With r2SCAN, we obtain for the (11-20) surface of RbAsF6 (rubidium hexafluoroarsenate) (space group R-3) (d_slab = 7.6 Å) a calculated smallest direct gap of 6.620 eV.

Calculations on Mg6SeTe5 (space group P-3m1) with PBE0@PBE yield a calculated smallest direct gap of 2.435 eV.

With rev-vdW-DF2, we obtain for SnO (stannous oxide) (space group Pmn21) a calculated smallest direct gap of 2.067 eV. As measured, SnO (P4/nmm) has a smallest direct gap of 2.5 eV.

With PBE0@PBE, we obtain for a 2D form of ordered In0.5Ga0.5S (space group R3m) (2 ML) a calculated smallest direct gap of 2.915 eV.

Calculations on the (010) Cd3S2Se surface (space group Imm2) (d_slab = 18.8 Å) with HSE06@PBE yield a calculated smallest direct gap of 1.922 eV.

Calculations on the (11-20) ordered Mg0.5Cd0.5S surface (space group P3m1) (d_slab = 6.2 Å) with PBE yield a calculated smallest direct gap of 2.543 eV.

Calculations on the (100) ordered AlP0.8As0.2 surface (space group I-4) (d_slab = 13.2 Å) with HSE06 yield a calculated smallest direct gap of 1.582 eV.

Calculations on the (100) surface of YNbO4 (space group P21) (15.3 Å film) with HSE03 yield a calculated smallest direct gap of 3.826 eV. Measurements on bulk YNbO4 (C2/c) find a band gap of 4.4 eV (transmittance).

Calculations on SnPbSSe (space group R3m) with HSE06@PBE yield a calculated smallest direct gap of 0.152 eV.

Calculations on the (11-20) surface of O2-LiCoO2 (space group P63mc) (4.2 Å film) with PBE+U (remark: doubtful: the gap is so narrow that the bands may be crossed or inverted) yield a calculated smallest direct gap of 0.104 eV.

Calculations on the (010) ordered Sn0.5Ge0.5Te surface (space group Cm) (d_slab = 4.3 Å) with HSE06@PBE yield a calculated smallest direct gap of 0.991 eV.

Calculations on a 2D form of Sn3SSe5 (space group Cm) (1-layer slab) with HSE06@PBE yield a calculated smallest direct gap of 1.486 eV. Experimentally, bulk Sn3SSe5 (alloy, P-3m1) has an optical gap of 1.41 eV (300 K, piezoreflectance).

With PBE+D3, we obtain for AlN (aluminum nitride) a calculated smallest direct gap of 4.126 eV. In experiments on AlN (P63mc), the band gap is 6.19 eV (7 K).

Calculations on chalcopyrite copper gallium selenide with r2SCAN yield a calculated smallest direct gap of 0.721 eV. As measured, CuGaSe2 (I-42d) has a band gap of 1.7 eV (chalcopyrite, direct).

Calculations on a 2D form of Sb2SSeTe (space group R3m) (3 ML) with HSE06@PBE yield a calculated smallest direct gap of 0.610 eV.

Calculations on the (11-20) surface of CuPt-ordered InGaSb2 (space group R3m) (4.5 Å film) with PBE+D3 yield a calculated smallest direct gap of 1.316 eV. Experiment gives bulk Ga0.5In0.5Sb (alloy, F-43m) a band gap of 0.34 eV.

Calculations on the (100) CdBaAsF surface (space group P4/nmm) (d_slab = 4.4 Å) with rSCAN yield a calculated smallest direct gap of 1.047 eV.

Calculations on the (110) surface of AlTaO4 (aluminium tantalate) (space group C2/m) (d_slab = 10.9 Å) with PBE0@PBE yield a calculated smallest direct gap of 6.487 eV.

With PBE, we obtain for the (100) InScLi2O4 surface (space group I-4m2) (d_slab = 6.4 Å) a calculated smallest direct gap of 2.944 eV.

With HSE06, we obtain for the (11-20) Cd2AsCl surface (space group P3m1) (d_slab = 4.5 Å) a calculated smallest direct gap of 2.805 eV.

With LDA, we obtain for WSSe (space group R3m) a calculated smallest direct gap of 1.802 eV. As measured, WSSe (alloy, P63/mmc) has an optical gap of 1.77 eV (1 layer, micro-photoluminescence peak).

Calculations on MoSTe (space group R3m) with HSE06@PBE yield a calculated smallest direct gap of 1.884 eV.

With PBE, we obtain for the (11-20) LiBSe2 surface (space group P3m1) (d_slab = 5.3 Å) a calculated smallest direct gap of 1.226 eV.

With HSE06, we obtain for a 2D form of YLaGeI2 (space group R3m) (2 ML) (remark: doubtful: the run may have ended in a false, metastable or unconverged electronic or spin state) a calculated smallest direct gap of 0.497 eV.

With HSE06@PBE, we obtain for the (110) surface of NaSbO2 (sodium antimonite) (space group C2/c) (d_slab = 9.2 Å) a calculated smallest direct gap of 2.808 eV.

Calculations on the (11-20) ordered Cs0.5Na0.5Cl surface (space group R-3m) (d_slab = 8.9 Å) with HSE06@PBE yield a calculated smallest direct gap of 5.694 eV.

With revTPSS, we obtain for a 2D form of ScGe2SbS5 (space group P3m1) (1-layer slab) a calculated smallest direct gap of 0.855 eV.

With HSE06, we obtain for the (11-20) ordered ZnS0.75Se0.25 surface (space group P3m1) (d_slab = 7.7 Å) a calculated smallest direct gap of 3.656 eV.

With HSE06@PBE, we obtain for a 2D form of SrH4O3 (space group Pmc21) (1-layer slab) a calculated smallest direct gap of 6.075 eV.

With PBE+D3(BJ), we obtain for wurtzite magnesium selenide a calculated smallest direct gap of 2.681 eV. Measurements on MgSe (zinc blende, F-43m) find a band gap of 4.05 eV (300 K).

With r2SCAN, we obtain for ordered Ga0.75Al0.25P0.5As0.5 (space group Cm) a calculated smallest direct gap of 1.555 eV.

Calculations on LiInS2 (lithium indium sulfide) (space group R3m) with PBEsol yield a calculated smallest direct gap of 1.919 eV. In experiments on LiInS2 (orthorhombic wurtzite-type (beta-NaFeO2 type), Pna21), the band gap is 3.57 eV (single crystal, 300 K, optical absorption edge).